Q: What does r²SCAN give for cubic RuMg2O4 (space group Fd-3m)?
A: The mass per unit volume is 4.70 g/cm^3, the energy above the convex hull of competing phases is 290 meV per atom and the cohesive energy per atom is 4.93 eV per atom.

Q: What does r2SCAN+rVV10 give for monoclinic NO2AlF4 (space group P2_1/c)?
A: The total magnetic moment per atom is 0.00 μ_B/atom.

Q: What does HSE give for orthorhombic Cu2GeO3 (space group Amm2)?
A: The cell volume per atom is 14.9 Å3/atom.

Task: estimate the r²SCAN result for LiGaN (space group P-3m1).
Answer: shear modulus 91 GPa and tensile modulus 214 GPa

Task: estimate the HSE result for y-Y2Si2O7 (temperature: 300).
Answer: highest principal lattice thermal conductivity at room temperature from the Peierls–Boltzmann equation with the HSE06 hybrid functional 7.17 W m-1 K-1, direction-averaged LTC in the isotopically pure limit at room temperature (phonon BTE at the HSE06 level) 6.77 W m-1 K-1, fraction of the scattering of heat-carrying phonons arising from four-phonon (4ph) processes in an HSE06 Boltzmann transport calculation at room temperature 3.8 %, phonon mean-free-path at a normalised accumulated thermal conductivity of 0.5 at room temperature (Peierls–Boltzmann equation, HSE06) 49.3 nm, 300 K lattice thermal conductivity (LTC) along a from the Peierls–Boltzmann equation using HSE06 6.52 W m-1 K-1 and κ_ph,b (300 K, HSE06 BTE) 7.17 W m-1 K-1
In the lab, Y2Si2O7 (C2/m) shows a thermal conductivity of 6.3 W/(m K) (polycrystal, 295 K, steady-state thermoreflectance).

Q: What does r2SCAN+U give for LuCu3In2O6 (space group C2/m)?
A: The shear modulus is 37 GPa and the tensile modulus is 101 GPa.

Q: What does r²SCAN give for Ni7Pt (space group Fm-3m)?
A: The cell volume per atom is 11.3 Å3/atom.

Task: estimate the r²SCAN result for triclinic Ba4LiGe2ON5 (space group P-1).
Answer: computed band gap E_g 2.38 eV

Task: estimate the r²SCAN result for monoclinic Al3Ga2B3O12 (space group P2_1/c).
Answer: shear modulus 131 GPa and tensile modulus 328 GPa

Task: estimate the r2SCAN+rVV10 result for the (20-1) surface of NaGe2Br5 (space group C2).
Answer: E_surf 0.17 J m⁻²

Task: estimate the r²SCAN result for monoclinic In2ZnSiN4 (space group Pc).
Answer: cell volume per atom 12.7 Å3/atom

Q: What does optB86b-vdW give for rhombohedral BiSb (space group R3m)?
A: The total magnetic moment per atom is 0.00 μ_B/atom.

Task: estimate the isotropic Eliashberg theory in r2SCAN result for cubic Tc2TiSi (space group Fm-3m) (spin-orbit: if heavy).
Answer: superconducting T_c within the isotropic approximation to Eliashberg theory 5.4 K

Q: What does Boltzmann equation in r2SCAN+rVV10 give for cubic Be3ZnSe4 (space group P-43m) (temperature: 300)?
A: The orientation-averaged phonon thermal conductivity at room temperature from r²SCAN Boltzmann transport calculations is 29.43 W m-1 K-1, the minimum over directions of the lattice thermal conductivity (LTC) at room temperature using r²SCAN with a dispersion correction is 29.4 W m-1 K-1, the highest-to-lowest directional ratio of lattice thermal conductivity κ_l at room temperature obtained by solving the BTE with r2SCAN force constants is 1.00, the mean relative phonon linewidth at room temperature (BTE, r2SCAN) is 0.46 % and the relative coherence contribution to the lattice thermal conductivity at room temperature (BTE, r2SCAN) is 0.66 %.

Q: What does r²SCAN give for tetragonal ScMg2AgS4 (space group I4/mmm) (carriers: holes, per-atom: 0.1)?
A: The r2SCAN superconducting transition temperature at a doping of 0.1 holes per atom is 2.6 K, the anisotropic T_c at a doping of 0.1 holes per atom (r2SCAN) is 2.8 K, the r2SCAN λ_ep at a hole doping of 0.1 h⁺/atom is 0.56 and the logarithmic average frequency of the Eliashberg function α²F(ω) from r2SCAN with 0.1 doped holes per atom is 13.1 meV.

Q: What does r²SCAN give for orthorhombic Zr3PbCaSrO9 (space group Pnma)?
A: The enthalpy of formation is -3.29 eV per atom.

Q: What does r²SCAN give for the hexagonal Zr2Sc4Si3B3Se3(10-10) surface (space group P-62m)?
A: The E_surf is 1.27 J m⁻².

Q: What does r²SCAN give for monoclinic GaLaBa2O5 (space group P2_1/c)?
A: The incompressibility is 74 GPa.

Task: estimate the GGA-PBEsol result for trigonal Ta3Al7N12 (space group P31m).
Answer: total magnetic moment per atom 0.00 μ_B/atom

Q: What does r²SCAN give for weissbergite (TlSbS2)?
A: The computed band gap E_g is 1.72 eV.
Experimentally, it has a band gap of 1.54 eV (300 K, indirect, electroabsorption).

Task: estimate the HSE result for trigonal Zn2BaP2 (space group P-3m1).
Answer: computed minimum vertical gap between the valence and conduction bands 1.61 eV, mass per unit volume 4.91 g/cm^3 and energy above the convex hull of competing phases 30 meV per atom

Q: What does r²SCAN give for hexagonal MoN2 (space group P6_3/mmc)?
A: The enthalpy of formation is -0.41 eV per atom.

Q: What does r2SCAN+rVV10 give for rhombohedral Bi3Pb6Tl (space group R-3m)?
A: The majority-minus-minority spin polarisation of the current is 0.00 %, the v_F (rms) is 9.84 10⁵ m/s, the minimum directional plasma frequency is 4.39 eV, the resistivity–MFP product is 11.5 10⁻¹⁶ Ω m², the resistivity × electron MFP, best axis is 9.2 10⁻¹⁶ Ω m² and the resistivity–mean free path product along the least favorable axis is 23.8 10⁻¹⁶ Ω m².

Task: estimate the Boltzmann equation in r2SCAN+rVV10 result for monoclinic Ge3As2P (space group C2/m).
Answer: relative coherence contribution to the lattice thermal conductivity at room temperature (BTE, r2SCAN) 0.36 %, κ_lat anisotropy (most conductive over least conductive direction) at room temperature in r2SCAN with a dispersion correction 14.2, smallest eigenvalue of the κ_L tensor at room temperature (r2SCAN-BTE) 2.38 W m-1 K-1, mean relative phonon linewidth at room temperature (dispersion-corrected r2SCAN) 0.4 % and orientation-averaged phonon thermal conductivity at room temperature from r²SCAN Boltzmann transport calculations 16.78 W m-1 K-1